We ran DFT-PBE on a 2D sheet of GeBiSbTe₄ (biaxial strain ε_∥ = -1%) and found that its calculated energy gap is 0.42 eV. We ran PBE+D4 on Ba2Al4AsP3 (space group P21) (-1.5% uniaxial strain along [100]) and found that its calculated energy gap is 0.98 eV. We ran DFT-r2SCAN on ZrTiO4 (space group P21) and found that its calculated energy gap is 2.96 eV. As measured, ZrTiO4 (alloy, Pbcn) has a band gap of 3.65 eV (diffuse reflectance at room temperature). When GeScSb$_{3}$S$_{7}$ (space group #156) is calculated with r2SCAN+rVV10, the calculated energy gap is 0.79 eV. When cubic BAs is calculated with PBE0@PBE, the calculated energy gap is 2.45 eV. In the lab, it shows a band gap of 1.81 eV (cubic). We ran GW (G0W0@PBE) on Li3N (space group P6/mmm) (+2% biaxial strain in the (0001) plane) and found that its calculated energy gap is 1.68 eV. In the lab, unstrained Li3N (hexagonal alpha-Li3N, P6/mmm) shows a band gap of 2.18 eV (single crystal, optical measurement). We ran DFT-PBEsol on AlGa₂InS₆ (space group Cm) and found that its calculated energy gap is 1.47 eV. We ran HSE06@PBE on In$_{2}$AlAs$_{3}$ (space group #8) (Cm ordered phase) and found that its calculated energy gap is 0.68 eV. When bcc Fe (space group Im-3m) (-3.6% uniaxial strain along [001], other dimensions held) is calculated with DFT-PBEsol, the calculated energy gap is 0.00 eV. As measured, unstrained Fe (Im-3m) has a band gap of 0 eV (a metal, no gap). When TiTaGe2 (space group Cmmm) is calculated with SCAN, the calculated energy gap is 0.00 eV. When InB5N4P2 (space group Amm2) is calculated with r2SCAN+rVV10, the calculated energy gap is 0.00 eV. When AuBr (space group #138) (-1.6% (001) biaxial strain) is calculated with r2SCAN+D3(BJ), the calculated energy gap is 1.74 eV. We ran HSE06@PBE on a 2D slab of CaSn$_{3}$O$_{4}$ and found that its calculated energy gap is 2.67 eV. When In (space group #64) is calculated with revPBE, the calculated energy gap is 0.00 eV. When In (I4/mmm) is measured, the band gap is 0 eV (a metal, no gap). When ScN (space group #186) (using the InN cell parameters) is calculated with DFT-PBEsol, the calculated energy gap is 2.76 eV. Experimentally, unstrained ScN (Fm-3m) has a band gap of 0.9 eV. When cubic perovskite KZnF$_{3}$ (space group #221) (-1.6% strain applied along the [001] axis) is calculated with DFT-HSE06 (remark: doubtful: the step to a band edge, which was taken from another method's bands, may not hold here), the calculated energy gap is 5.98 eV. We ran DFT-PBE on InSc2AlO6 (space group R3) and found that its calculated energy gap is 3.63 eV. When cubic BaZrO3 (space group Pm-3m) (-1.5% biaxial strain in the (001) plane) is calculated with PBE0, the calculated energy gap is 5.41 eV. As measured, unstrained BaZrO3 (perovskite, Pm-3m) has a band gap of 5.0 eV (powder, optical spectroscopy). When ZnHgS$_{2}$ (space group #115) is calculated with HSE06@PBE, the calculated energy gap is 1.58 eV. We ran DFT-PBEsol on SnAl$_{2}$GeO$_{6}$ (space group #146) and found that its calculated energy gap is 1.38 eV. We ran DFT-PBE on HfWO$_{4}$ (space group #123) (-0.75% strain applied along the [001] axis) and found that its calculated energy gap is 0.00 eV. When MoTe$_{4}$Br (space group #2) is calculated with DFT (LDA), the calculated energy gap is 0.76 eV. When 1T-HfS2 (space group P-3m1) (+1.5% biaxial strain in the (0001) plane) is calculated with optB88-vdW, the calculated energy gap is 1.13 eV. In experiments on unstrained HfS2 (P-3m1), the band gap is 2.0 eV (indirect). When GaAlSb2 (space group Cm) is calculated with DFT-PBE (remark: doubtful: the gap is so narrow that the bands may be crossed or inverted), the calculated energy gap is 0.14 eV. When PtNi$_{3}$Al$_{4}$ (space group #123) (-4.5% strain applied along the [110] axis) is calculated with DFT-PBE, the calculated energy gap is 0.00 eV. We ran PBEsol0 on MgCdSe$_{2}$ (space group #156) (using the MgZnSe$_{2}$ cell parameters) and found that its calculated energy gap is 3.13 eV. We ran DFT-PBE on beta-Ge$_{3}$N$_{4}$ and found that its calculated energy gap is 2.18 eV. When HfWNbC$_{3}$ (space group #164) (P = 15 GPa) is calculated with DFT-r2SCAN, the calculated energy gap is 0.00 eV. When BaMgSe$_{2}$O$_{7}$ (space group #40) (using the BaMgTe$_{2}$O$_{7}$ cell parameters) is calculated with HSE06@PBE, the calculated energy gap is 1.75 eV. When PbSnI$_{4}$ (space group #12) is calculated with rev-vdW-DF2, the calculated energy gap is 1.88 eV. When wurtzite GaN (using the AlN cell parameters) is calculated with HSE06+D3(BJ)-ATM, the calculated energy gap is 3.71 eV. Experiment gives unstrained GaN (wurtzite, P63mc) a band gap of 3.45 eV (298 K). When WMoSe2Te2 (space group P3m1) is calculated with vdW-DF-cx, the calculated energy gap is 0.74 eV.